Computed values

crystal & symmetry & lab value & method & remark & result \\
\hline
trirutile NiTa2O6 & - & a = 4.722, c = 9.15 Å (tri-rutile, powder, diffraction) & AM05 & - & length of lattice vector a 4.736 Å; c lattice constant 8.991 Å \\
CdI2-type TiCl2 & P-3m1 & a = 3.561, c = 5.875 Å & B3LYP & it relaxed far from the starting structure & length of lattice vector a 3.790 Å; c lattice constant 10.043 Å \\
Rb3Nb2AsSe11 & Cc & - & r2SCAN+D4 & - & length of lattice vector a 15.172 Å; unit cell dimension b 13.352 Å; c lattice constant 10.090 Å; β 99.74 deg \\
V2C & Pbcn & a = 4.567, b = 5.744, c = 5.026 Å (diffraction, on the paper's own axes) & revPBE+D3 & - & length of lattice vector a 4.466 Å; unit cell dimension b 5.653 Å; c lattice constant 4.945 Å \\
rock-salt LaSe & Fm-3m & a = 6.067 Å (NaCl type (B1), powder, synchrotron x-ray diffraction) & revPBE & - & length of lattice vector a 6.144 Å \\
orthorhombic Gd4GaSbS9 & Aea2 & a = 13.573, b = 13.896, c = 14.098 Å (293 K, diffraction, on the paper's own axes) & HSEsol & - & length of lattice vector a 13.452 Å; unit cell dimension b 13.794 Å; c lattice constant 14.077 Å \\
tetragonal CaWO4 & - & a = 5.242, c = 11.372 Å (scheelite, 298 K, X-ray diffraction) & optB86b-vdW & - & length of lattice vector a 5.241 Å; c lattice constant 11.344 Å \\
monoclinic NbSe3 & P21/m & - & LAK & - & length of lattice vector a 10.447 Å; unit cell dimension b 3.559 Å; c lattice constant 16.146 Å; β 108.47 deg \\
orthorhombic Sm4GaSbS9 & Aea2 & a = 13.64, b = 13.983, c = 14.166 Å (293 K, diffraction, on the paper's own axes) & HSE06+D3 & - & length of lattice vector a 13.494 Å; unit cell dimension b 13.803 Å; c lattice constant 13.994 Å \\
Mg3Cd & P63/mmc & a = 6.31, c = 5.08 Å (D0_19) & revPBE+D3 & - & length of lattice vector a 6.164 Å; c lattice constant 4.904 Å \\
wurtzite ZnO & P63mc & a = 3.249, c = 5.207 Å (wurtzite, 300 K) & rVV10 & - & length of lattice vector a 3.286 Å; c lattice constant 5.318 Å \\
Ag8SnSe6 & Pmn21 & a = 11.07 Å (β', 298 K, on the paper's own axes) & r2SCAN0 & it relaxed far from the starting structure & length of lattice vector a 8.004 Å; unit cell dimension b 7.869 Å; c lattice constant 11.098 Å \\